compound & space group & case & method & remark & result & experiment \\
\hline
BaAlBO$_3$F$_2$ & #190 & substitutional arsenic on the oxygen site (As$_\text{O}$), 1/18 substitution & HSE06 & - & calculated largest eigenvalue gap in the neighborhood of the Fermi level 2.794 eV; calculated E$_{gap}$ (HOMO-LUMO) 2.287 eV; total spin magnetic moment of the cell 1 Bohr magnetons; highest spin magnetic moment among all atomic sites 0.257 Bohr magnetons & undoped BaAlBO3F2 (P-62c): optical gap = 7.52 eV (UV absorption edge) \\
Cl6 Pt1 Tl2 & Fm$\bar{3}$m & tellurium at the chlorine position ($\mathrm{Te_{Cl}}$), 1 out of 24 & HSE06 & doubtful & calculated largest eigenvalue gap in the neighborhood of the Fermi level 1.065 eV; calculated E$_{gap}$ (HOMO-LUMO) 1.065 eV; total spin magnetic moment of the cell 1 Bohr magnetons; highest spin magnetic moment among all atomic sites 0.464 Bohr magnetons & - \\
W2MoS4Te2 & - & sheet & HSEsol & - & calculated largest eigenvalue gap in the neighborhood of the Fermi level 1.813 eV; calculated E$_{gap}$ (HOMO-LUMO) 1.813 eV & - \\
TlBC$_4$N$_4$ & #15 & neutral nitrogen antisite on the boron site (N$_\text{B}$), 40 atoms per supercell & SCAN+rVV10 & - & calculated largest eigenvalue gap in the neighborhood of the Fermi level 2.856 eV; calculated E$_{gap}$ (HOMO-LUMO) 2.856 eV & - \\
ScSnF$_5$ & #15 & neutral scandium self-interstitial (Sc$_\text{i}$), 28 atoms per supercell & HSE06 & - & calculated largest eigenvalue gap in the neighborhood of the Fermi level 2.297 eV; calculated E$_{gap}$ (HOMO-LUMO) 1.155 eV; total spin magnetic moment of the cell 1 Bohr magnetons; highest spin magnetic moment among all atomic sites 0.165 Bohr magnetons & - \\
GeBi2Te4 & R-3m & - & evGW@r2SCAN & - & calculated largest eigenvalue gap in the neighborhood of the Fermi level 0.900 eV; calculated E$_{gap}$ (HOMO-LUMO) 0.900 eV & band gap = 0.19 eV (trigonal) \\
SrTa4O11 & P6322 & Mg substituting for Ta (site 2 of 2), 1 in 8 & sX-LDA & doubtful & calculated largest eigenvalue gap in the neighborhood of the Fermi level 1.439 eV & - \\
Na3GaF6 & R-3 & - & HSE06 & - & calculated largest eigenvalue gap in the neighborhood of the Fermi level 8.550 eV; calculated E$_{gap}$ (HOMO-LUMO) 8.550 eV & - \\
sillimanite (Al$_2$SiO$_5$) & - & substitutional sulfur on the oxygen site (S$_\text{O}$) (next to 1 Si), 1/20 substitution & r2SCAN+D3(BJ)-ATM & - & calculated largest eigenvalue gap in the neighborhood of the Fermi level 4.989 eV; calculated E$_{gap}$ (HOMO-LUMO) 4.989 eV & undoped Al2SiO5 (Pnma): band gap = 9.1 eV (single crystal, XPS valence edge plus core-level electron energy loss onset) \\
KBiSeTe & #160 & substitutional antimony on the selenium site (Sb$_\text{Se}$), 1/7 substitution & TASK & - & calculated largest eigenvalue gap in the neighborhood of the Fermi level 1.629 eV; calculated E$_{gap}$ (HOMO-LUMO) 0.000 eV & - \\
Al$_5$NP$_4$ & #82 & - & GW (G₀W₀@r2SCAN) & - & calculated largest eigenvalue gap in the neighborhood of the Fermi level 2.378 eV; calculated E$_{gap}$ (HOMO-LUMO) 2.378 eV & - \\
Zn$_2$CdTe$_3$ & #36 & - & HSE06 & - & calculated largest eigenvalue gap in the neighborhood of the Fermi level 1.977 eV; calculated E$_{gap}$ (HOMO-LUMO) 1.977 eV & - \\